Simulation summary

Within DFT-PBEsol, ZrV₃O₈ (space group P4̄m2) is found to have a magnetic moment of 0.25 μB/atom. Experimentally, unstrained CaMnBi2 (P4/nmm) has an ordered moment of 3.68 μB (single crystal, for Mn, 50 K, single-crystal neutron diffraction). Within DFT-PBEsol, CaMnBi₂ (space group P4/nmm) ((100)-plane biaxial strain: +2.4%) is found to have an average DOS within approximately ±0.2 eV of the Fermi level of 0.345 states/eV per atom, a largest local magnetic moment (spin contribution) of 3.676 Bohr magnetons and a mean in-plane stress σ∥ (positive = tensile) of 1.369 GPa. Within DFT-PBEsol, MgCdZn₂O₄ (space group P3m1) (uniaxial strain ε = +2.25% along [112̄0]) is found to have a theoretical band gap of 0.37 eV. Within DFT-PBEsol, a sheet of Hf2ZrS3Se3 (+0.5% uniaxial strain along a shortest lattice vector) (remark: doubtful) is found to have a conduction-band effective mass of 0.38 m_0.